First-principles data

Ag2PbSe2 in P-3m1 by DFT-PBEsol (remark: without LO-TO splitting) → highest phonon wavenumber at q = 0 (without LO–TO splitting) 165 cm⁻¹
CuI in C2/m by PET-OMAD-S+D3(BJ) (machine-learned potential) (remark: without LO-TO splitting) → highest phonon wavenumber at q = 0 (without LO–TO splitting) 262 cm⁻¹; vs lab value: CuI (zinc blende (gamma), F-43m): highest zone-centre phonon 133.3 cm⁻¹ (single crystal, 10 K, first-order Raman scattering)
AuLiCuPSe4 in I-4 by DFT-PBEsol (remark: without LO-TO splitting) → highest phonon wavenumber at q = 0 (without LO–TO splitting) 377 cm⁻¹
ordered GaP0.25Sb0.75 in P-4m2 by DFT-r2SCAN (remark: without LO-TO splitting) → highest phonon wavenumber at q = 0 (without LO–TO splitting) 319 cm⁻¹
Ga5NP4 in I-4 by GFN1-xTB (tight binding) (remark: without LO-TO splitting) → highest phonon wavenumber at q = 0 (without LO–TO splitting) 365 cm⁻¹
La2Nb3Ru4Ta in C222 by PET-OMat-S (machine-learned potential) (remark: without LO-TO splitting) → highest phonon wavenumber at q = 0 (without LO–TO splitting) 251 cm⁻¹
RhTa in P4/mmm, on the lattice of VRh by DFT-HSE06 (remark: without LO-TO splitting) → highest phonon wavenumber at q = 0 (without LO–TO splitting) 287 cm⁻¹
MoS2 in R-3m by vdW-DF (remark: without LO-TO splitting) → highest phonon wavenumber at q = 0 (without LO–TO splitting) 368 cm⁻¹; vs lab value: MoS2 (P63/mmc): highest zone-centre phonon 470 cm⁻¹ (300 K, infrared reflectivity)
PtS8SnZr2 in P3m1 by rVV10 (remark: without LO-TO splitting) → highest phonon wavenumber at q = 0 (without LO–TO splitting) 339 cm⁻¹
Br6CsMgSb in P312, at 1.5 GPa by r2SCAN+D3(BJ) (remark: without LO-TO splitting) → highest phonon wavenumber at q = 0 (without LO–TO splitting) 261 cm⁻¹
CoTi2 in I4/mmm, at 4 GPa by PET-OMat-S (machine-learned potential) (remark: without LO-TO splitting) → highest phonon wavenumber at q = 0 (without LO–TO splitting) 344 cm⁻¹
CaPt3Sc2 in P4/mmm by PET-OMat-S (machine-learned potential) (remark: without LO-TO splitting) → highest phonon wavenumber at q = 0 (without LO–TO splitting) 255 cm⁻¹
Ga2NP in R3m, +3% biaxial strain in the (0001) plane by DFT-PBEsol (remark: without LO-TO splitting) → highest phonon wavenumber at q = 0 (without LO–TO splitting) 611 cm⁻¹
Mg2O5W in Cmcm by SevenNet-0 (machine-learned potential) (remark: without LO-TO splitting) → highest phonon wavenumber at q = 0 (without LO–TO splitting) 848 cm⁻¹
AlLa2NSr in P4/mmm by MACE-MPA-0 (machine-learned potential) (remark: without LO-TO splitting) → highest phonon wavenumber at q = 0 (without LO–TO splitting) 265 cm⁻¹
Se2Sn in P21 by DFT-PBEsol (remark: without LO-TO splitting) → highest phonon wavenumber at q = 0 (without LO–TO splitting) 236 cm⁻¹